When GaPO2S2 (space group P1) is calculated with SevenNet-0 (machine-learned potential), the bulk modulus is 23 GPa.
We ran LDA on alpha-PbO2-type SnO2 (space group Pbcn) (+2.4% biaxial strain in the (001) plane, other dimensions held) and found that its energy relative to the unstrained cell is 16.70 meV/atom and its mean in-plane stress, positive in tension is 9.149 GPa.
We ran HSE on Be2CuGaSe4 (space group I-42m) and found that its lattice constant a is 5.373 Å, its lattice constant c is 10.80 Å, its density is 4.977 g/cm³ and its mean distance to the nearest neighbour is 2.297 Å.
When HfNbSe2Te2 (space group P-3m1) is calculated with rVV10, the bulk modulus is 35 GPa.
We ran r²SCAN on NbSiAs (space group P4/nmm) (under biaxial strain of -1% in the (110) plane) and found that its density of states within about 0.2 eV of the Fermi level is 0.182 states/eV per atom, its Drude plasma energy (mean over directions) is 2.226 eV, its resistivity times mean free path, ρλ (mean over directions) is 46.64 10⁻¹⁶ Ω m², its energy relative to the unstrained cell is 4.079 meV/atom and its mean in-plane stress, positive in tension is -4.135 GPa.
We ran r²SCAN on AgBSe2 (space group C2/m) and found that its density of states within about 0.2 eV of the Fermi level is 0.297 states/eV per atom.
We ran r²SCAN on SrCuO2 (space group P4/mmm) (in the unit cell of CaCuO2) and found that its mean distance to the nearest neighbour is 2.059 Å and its mean distance from the Sr site to its 8 nearest neighbours is 2.485 Å.
When Ga2Al2N3P (space group P3m1) (+2.4% [1-100] uniaxial strain, lateral dimensions fixed) is calculated with GGA-PBEsol (remark: doubtful), the phonon-limited resistivity at 300 K is 31.7 μΩ cm.
When CaPt3Si (space group I4mm) is calculated with r2SCAN+SOC, the volume is 17.7 Å³/atom.
When Ba3BeN2O (space group P4/mmm) is calculated with mTASK, the mean electron mass is 0.75 m_e.
When CaZn4Si3 (space group P4/mmm) is calculated with LDA (VWN), the density of states within about 0.2 eV of the Fermi level is 0.216 states/eV per atom.
Experiment gives ZnIn2Se4 (I-42m) a band gap of 1.82 eV (film, 293 K, optical absorption). We ran HSE on defect stannite ZnIn2Se4 (space group I-42m) and found that its computed band gap is 1.80 eV.
We ran HLE17 on B2PAs (space group I-42d) and found that its computed smallest direct gap is 2.223 eV.
When Y2LuAlS6 (space group R3) (on the lattice of Y2ScAlS6) is calculated with r²SCAN, the lowest optical phonon at the zone centre (negative if imaginary) is 89.40 cm⁻¹, the mean electronic relative permittivity is 6.097, the long-wavelength refractive index (mean over directions) is 2.469 and the birefringence (extraordinary less ordinary index) is -0.022.
We ran r²SCAN on CsLiHfBr4Cl2 (space group C2) and found that its density is 3.650 g/cm³, its mean distance to the nearest neighbour is 2.647 Å, its lattice constant a is 6.719 Å, its lattice constant b is 11.96 Å, its lattice constant c is 8.040 Å and its β of the conventional cell is 92.99 °.
We ran r²SCAN on WVSiGe3 (space group Amm2) and found that its phonon-limited resistivity at 300 K is 17.8 μΩ cm.